Simulation summary

We ran r2SCAN on MnPdGe₂ (space group No. 26) and found that its largest local moment is 3.22 μB, its saturation magnetic polarisation Js is 0.00 T, its absolute DOS spin polarization at EF is 0.00 % and its E(lowest non-FM order) − E(FM) is -17 meV per magnetic atom.
When zinc-blende beryllium monoxide is calculated with derived from r²SCAN and from AFQMC on cohesion (with the RPA's size correction), the cohesive energy density (CED) by auxiliary-field QMC is 0.9 eV/Å³.
When B2 HfCo is calculated with r2SCAN, the density is 12.39 g/cc, the cohesive energy Ec is 5.96 eV atom⁻¹ and the Fermi-level density of states is 0.378 per eV per atom.
We ran r2SCAN on Na2BaSiO4 (space group I-42m) and found that its magnetization M is 0.00 μB/atom.
When Co₃Sn₃As₄ (space group No. 15) is calculated with r²SCAN+rVV10, the magnetization M is 0.09 μB/atom.
When MnVBO4 (space group Pnma) is calculated with r²SCAN+U (remark: the magnetic order is undecided), the largest local moment is 4.13 μB, the saturation magnetic polarisation Js is 0.00 T and the E(lowest non-FM order) − E(FM) is -30.8 meV per magnetic atom.
We ran r²SCAN+rVV10 on the (0001) surface of MnS2 (space group P-3m1) and found that its surface energy γ is 0.17 J/m^2.
We ran r2SCAN on α-quartz germanium oxide (space group No. 152) and found that its electronic part of the relative permittivity at the r²SCAN level is 2.94. As measured, GeO2 (P42/mnm) has an electronic permittivity of 4.4 (along c).
We ran r²SCAN+U on CuB2O4 (space group I-4) and found that its largest local moment is 0.73 μB, its saturation magnetic polarisation Js is 0.00 T and its E(lowest non-FM order) − E(FM) is -1 meV per magnetic atom.
When Mn3PtSi4 (space group R3) (double counting: fixed, bands: r2scan, kelvin: 600) is calculated with r²SCAN+DMFT at 600 K with a fixed double counting, the percentage of magnetic-ion-derived states at the poorer edge of the DMFT gap Eg, reported as 0 if Eg is zero or set by a wide band is 0.00 %.
We ran HSE06 on CuBeO₂ (space group No. 115) and found that its HSE06 mean altermagnetic band splitting is 0.391 eV.
We ran r²SCAN+U on Ga2Mo3O12 (space group I-42d) and found that its E_f is -1.85 eV atom⁻¹.
We ran r2SCAN on In₄C₃PH₁₁F₁₂ (space group No. 8) and found that its shear modulus μ is 23 GPa and its elastic modulus (E) is 59 GPa.
We ran r2SCAN on LaGaWO₆ (space group No. 33) and found that its E_f is -2.74 eV atom⁻¹.
When SrMnWO6 (space group P-31c) is calculated with r²SCAN+U, the cell volume per atom is 13.3 Å^3/atom.
We ran r²SCAN+rVV10 on Cu5AlO3S (space group P4mm) and found that its magnetization M is 0.00 μB/atom.